DFT results

When WSiGe [P3212] is calculated with optB88-vdW, the enthalpy of mixing ΔH$_{mix}$ from the P6222 end members WSi$_2$ and WGe$_2$ is 39.59 meV per atom. We ran TASK on Cr$_{In}$ (site 1 of 2) in ε-InSe (with 6.25% chromium) (remark: doubtful: the moment doesn't fit the electron count, so bands are partly filled on this k-mesh) and found that its theoretical largest spacing between adjacent energy levels near the Fermi level is 0.765 eV and its theoretical highest occupied to lowest unoccupied eigenvalue gap is 0.000 eV. As measured, undoped InSe (P-6m2) has a band gap of 1.31 eV (4 K, near-band-edge photoluminescence peak). We ran DFT-HSE06 on SrCaPd2Ag2 [Imm2] and found that its theoretical E$_g$ is 0.00 eV. When Zn$_{Co}$ in Mn$_6$IrCo [P$\bar{6}$m2, #187] (1 out of 6) is calculated with HISS, the density of states within about 0.4 eV of the Fermi energy is 0.540 states/eV per atom. When S$_{I}$ in SbSeI [P2$_1$/c, #14] (1 out of 12) is calculated with SevenNet-0+D3(BJ) (machine-learned potential), the substitution energy is 0.88 eV. When neutral V$_{Ge}$ (4-fold site) in Sr$_2$Au$_4$Ge$_3$As [P$\bar{4}$m2, #115] (30-atom cell, chemical potentials of the pure elements) is calculated with SevenNet-l3i5 (machine-learned potential), the formation enthalpy is -0.15 eV. When Co substituting for Cu in orthorhombic Cu2GeSe3 [Imm2] (25% Co) is calculated with r2SCAN+rVV10, the density of states within about 0.4 eV of the Fermi energy is 0.195 states/eV per atom, the spin polarization P close to the Fermi level is -24.66 %, the net spin magnetic moment per cell is 2.252 μ_B and the maximum atom-resolved spin moment is 2.060 μ_B. When the (11-20) surface of AlB2 [P6/mmm] (6.0 Å film) is calculated with DFT-PBEsol, the theoretical E$_g$ is 0.00 eV.